PBEsol gives trigonal F6InTl (P-3) an average volume per atom of 15.3 Å³ per atom.
PET-OMat-S (machine-learned potential) predicts that tetragonal Fe2HfPd9 (P4/mmm) has an average volume per atom of 15.2 Å³ per atom.
r²SCAN predicts that Rb2K2ZnP2 (R-3m) has an average volume per atom of 36.3 Å³ per atom.
MACE-MPA-0 (machine-learned potential) predicts that orthorhombic Co3MnPd (Imm2) ((010) in-plane biaxial strain of -2.4%) has an average volume per atom of 12.1 Å³ per atom.
SevenNet-l3i5+D3(BJ) (machine-learned potential) gives triclinic C16H10ZnN4O2 (P-1) (uniaxial strain ∥ [100]: +1.2%) an average volume per atom of 9.4 Å³ per atom.
r²SCAN gives TiCr2B4 (Immm) an average volume per atom of 8.3 Å³ per atom.
r2SCAN+D3(BJ) predicts that triclinic C10H10AuN2S8 (P-1) has an average volume per atom of 13.2 Å³ per atom. As measured, it has a volume of 13.30 Å³/atom (150 K, diffraction).
SOGGA predicts that tetragonal Ag12In3Ni (P4/mmm) has an average volume per atom of 16.8 Å³ per atom.
PBEsol gives monoclinic BaMg2 (C2/c) an average volume per atom of 34.4 Å³ per atom. In the lab, BaMg2 (P63/mmc) shows a volume of 34.04 Å³/atom (293 K, diffraction).
MACE-MPA-0 (machine-learned potential) predicts that AlBPSb (Pm) has an average volume per atom of 19.5 Å³ per atom.
MACE-MPA-0+D3(BJ) (machine-learned potential) gives rhombohedral CuS2Y (R-3m) an average volume per atom of 25.1 Å³ per atom. In experiments on CuS2Y (Pnma), the volume is 21.06 Å³/atom (diffraction).
MACE-MPA-0 (machine-learned potential) gives trigonal C2SiZr (P3m1) ((0001) in-plane biaxial strain of -0.75%) an average volume per atom of 13.4 Å³ per atom.